Computed values

ZrAl (P4/mmm)
functional: DFT (PBE)
atomic volume: 19 Å³ per atom

TlLuSe2 (R-3m)
functional: r2SCAN+rVV10
ΔHf: -1.5 eV per atom

cubic K2SiF6 (Fm-3m)
functional: r2SCAN+rVV10
frequency of the lowest Γ-point optical mode: 85 cm-1
highest zone-centre phonon wavenumber with the longitudinal-optical (LO) correction: 811 cm-1

SrZnAl3 (I4mm)
functional: anisotropic Eliashberg theory in PBEsol
superconducting transition temperature from anisotropic Eliashberg theory: 0.0 K

KLiS (P4/nmm)
functional: r2SCAN meta-GGA
crystal density: 2.01 g/cm^3
E_compound − E_competing phases: -41 meV atom⁻¹
cohesion energy: 3.22 eV per atom

Heusler Ni2HfAl (Fm-3m)
functional: r2SCAN meta-GGA
crystal density: 9.72 g/cm^3
E_compound − E_competing phases: 17 meV atom⁻¹
cohesion energy: 5.45 eV per atom
electronic DOS g(EF): 0.67 per eV per atom

KInSe2 (R-3m)
functional: r2SCAN meta-GGA
ΔHf: -1.1 eV per atom

Y3Al (P63/mmc)
functional: DFT (PBE)
ωp,min over all directions: 2.77 eV
ωp (maximum over directions): 3.20 eV
root-mean-square Fermi speed ⟨v_F²⟩^(1/2): 2.69 10⁵ m/s
electron mean free path–resistivity product λρ_0: 17.2 10⁻¹⁶ Ω m²
best-axis ρλ product: 14.1 10⁻¹⁶ Ω m²
resistivity times electron mean free path along the axis where the product is largest: 19.3 10⁻¹⁶ Ω m²

double perovskite Sr2AlNbO6
functional: r2SCAN, harmonic
lowest zone-center optical phonon frequency from r2SCAN (imaginary modes shown as negative): 44 cm-1
largest vibrational wavenumber at the Brillouin-zone centre (r2SCAN, LO shift omitted): 849 cm-1
ω_min at cell-doubling q-points (r2SCAN, negative if imaginary): 92 cm-1
phonon ω_min (r2SCAN, negative if imaginary, else 0): 0 cm-1
r²SCAN maximum phonon frequency ω_max: 849 cm-1
centre of gravity of the r²SCAN vibrational density of states: 351 cm-1

L10 CuAu (P4/mmm)
functional: r2SCAN meta-GGA
atomic volume: 15 Å³ per atom
experimental value: volume = 14.39 Å³/atom (diffraction)

LiZnSb (F-43m)
functional: r2SCAN+rVV10
calculated min. direct gap: 1.31 eV

K2ZrF6 (C2/c)
functional: r2SCAN+rVV10
remark: without LO-TO splitting
ω_max(Γ): 544 cm-1